DFT results

With DFT-PBEsol, we obtain for LiCNS in P63mc a minimum optical phonon frequency ω_min at the Γ point (imaginary modes negative) of 22.98 1/cm, a mean high-frequency relative permittivity of 2.591, a long-wavelength index of refraction (isotropic average) of 1.610 and an extraordinary minus ordinary refractive index of 0.345.
Calculations on Ca₂OsCuO₆ in Fm3̄m with DFT-PBE (remark: doubtful) yield a highest spin magnetic moment among all atomic sites of 1.182 μ_B.
With DFT-PBE, we obtain for Mo₂TiN₃ in P3̄m1 (shear strain of +6.75% between the [0001] and [112̄0] directions) a mean nearest-neighbour distance of 2.095 Å, a minimum first-shell distance around Mo of 2.118 Å and a maximum distance from Mo to its first-shell neighbors of 2.251 Å.
Calculations on ordered EuGa₀.₅Al₁.₅ in R3̄m (under biaxial strain of -2.25% in the (0001) plane, other dimensions fixed) with MACE-MPA-0 (machine-learned potential) yield a strain energy of 10.17 meV/atom and a ⟨σ_∥⟩ (tension positive) of -3.529 GPa.
With DFT-PBE, we obtain for Ni₂Hf in I4/mmm an electronic density of states near the Fermi level (within about 0.2 eV) of 0.770 states/eV per atom and an average electron speed at the Fermi level of 3.330 10⁵ m/s.
Calculations on Ta₂ScYO₈ in C2 with DFT-PBE yield a directional harmonic mean hole mass ⟨1/m_h*⟩⁻¹ of 2.056 m_0.
With DFT-PBE, we obtain for Ir4GeSi3 in Pm a formation energy from the elements of -0.56 eV/atom.
Calculations on Al₂LuLaO₆ in P4/mmm with SevenNet-l3i5 (machine-learned potential) (remark: without LO-TO splitting) yield a highest-frequency Γ mode without LO–TO splitting of 767 1/cm.
Calculations on AlTi₂N in P6₃/mmc (under biaxial strain of -1% in the (0001) plane) with PET-MAD-S 1.6 (machine-learned potential) yield a strain energy of 2.192 meV/atom and a ⟨σ_∥⟩ (tension positive) of -2.647 GPa.
Calculations on AlB2-type niobium diboride with DFT-PBEsol yield a minimum optical phonon frequency ω_min at the Γ point (imaginary modes negative) of 437.8 1/cm.
Calculations on ordered PbZr₀.₅Ti₀.₅O₃ in P4/mmm with DFT-PBE (remark: without LO-TO splitting) yield a highest-frequency Γ mode without LO–TO splitting of 707 1/cm.
Calculations on ScAlO3 in I4/mcm with WC yield a V/N of 9.4 Å3/atom. Experimentally, ScAlO3 (Pnma) has a volume of 9.30 Å³/atom (293 K, diffraction).
With DFT-PBEsol, we obtain for Cd₃SeTe₂ in I4̄m2 (under biaxial strain of -0.8% in the (001) plane) an a-axis length of 4.471 Å, a unit-cell parameter c of 19.20 Å, a mass density of 5.810 g/cm3, a mean nearest-neighbour distance of 2.729 Å, a minimum first-shell distance around Se of 2.665 Å and a maximum distance from Se to its first-shell neighbors of 2.665 Å.
Calculations on Pd₂CaGe₂ in I4/mmm with DFT (LDA) yield an electronic density of states near the Fermi level (within about 0.2 eV) of 0.512 states/eV per atom.
With PBE+D3(BJ), we obtain for BiAsSb₆Se₁₂ in Pm (under biaxial strain of -1% in the (001) plane) a strain energy of 1.540 meV/atom and a ⟨σ_∥⟩ (tension positive) of -0.942 GPa.
Calculations on bismuth monobromide (BiBr) in C2/m with PET-OMAD-S+D3(BJ) (machine-learned potential) yield a V/N of 31.3 Å3/atom.